First-principles data

PBE+D3(BJ) predicts that Cs2RbI3 [I4/mmm, no. 139] (+1.5% uniaxial strain along [001]) has an average volume per atom of 55.4 Å3/atom.
PBE predicts that ordered Sn0.2Si0.8C [P3m1, no. 156] (-2% uniaxial strain along [0001]) has an E_strain of 6.855 meV/atom and a uniaxial stress σ (positive in tension) of -9.413 GPa.
PBE+D3(BJ) predicts that Pt3Se4S2 [R3, no. 146] has an average volume per atom of 19.0 Å3/atom.
MACE-MPA-0 (machine-learned potential) gives WRuIrCo [Pmmm, no. 47] an E_form of -0.13 eV atom⁻¹.
PBE predicts that MgMnGe [P4/nmm, no. 129] (-0.75% uniaxial strain along [001]) has an average volume per atom of 16.3 Å3/atom. Measurements on unstrained MgMnGe (P4/nmm) find a volume of 17.21 Å³/atom (diffraction).
PBEsol predicts that an atomically thin sheet of MoCl3 (+1.2% biaxial strain in its plane) has a largest local magnetic moment (spin contribution) of 0.792 μB, an E_strain of 1.783 meV/atom and a mean in-plane 2D stress (positive = tensile) of 0.807 N/m.
PBE gives GeSi5 [I-4m2, no. 119] (-1% biaxial strain in the (110) plane) an average volume per atom of 20.6 Å3/atom.
PET-OMat-S (machine-learned potential) gives Hf4ZrN5 [R-3m] (at 6 GPa) an average volume per atom of 11.5 Å3/atom.
BLYP predicts that Ni6InSn [P4/mmm] has a computed E_g of 0.00 eV.
PBE predicts that ordered Ge0.125Si0.875 [R3m, no. 160] has a directionally averaged hole effective mass (harmonic mean) of 0.200 mₑ.
PBE predicts that ordered Cd0.5Zn0.5O [P3m1, no. 156] (+0.75% biaxial strain in the (0001) plane) (remark: doubtful: the gap is so narrow that the bands may be crossed or inverted) has a computed direct gap E_g,dir of 0.051 eV.
WC gives δ-TiH2 a density of states within about 0.2 eV of the Fermi energy of 0.567 states/eV per atom and a mean magnitude of the group velocity on the Fermi surface of 1.930 10⁵ m/s.
PBEsol predicts that BaHfSi3O9 [P-6c2] has a directionally averaged hole effective mass (harmonic mean) of 2.901 mₑ.
PBEsol predicts that In2NP [P3m1, no. 156] has an E_form of 0.07 eV atom⁻¹.
HSE03 predicts that infinite-layer SrFeO2 (spins ferromagnetic) has a magnetization M of 0.99 μB per atom.
HSE06@PBE predicts that ordered Ge0.5Si0.5O2 [P2_1/c, no. 14] has a computed direct gap E_g,dir of 4.558 eV.